ordered In0.75Al0.25P [#8], -2.4% uniaxial strain along [001] by CHGNet 0.3.0 (machine-learned potential) -> V/N 24 Å³/atom
lonsdaleite Ge, +0.8% uniaxial strain along [11-20] by PET-OMat-S (machine-learned potential) -> V/N 24 Å³/atom; vs experiment: unstrained Ge (Fd-3m): volume = 22.64 Å³/atom (298 K, diffraction)
PdAu4Cu3Sn4 intermetallic [#12], at 1.5 GPa by PET-OMat-S (machine-learned potential) -> V/N 19 Å³/atom
Sn2GeSiO8 [#10], -1% biaxial strain in the (001) plane by rigid-ion Morse (force field) -> V/N 10 Å³/atom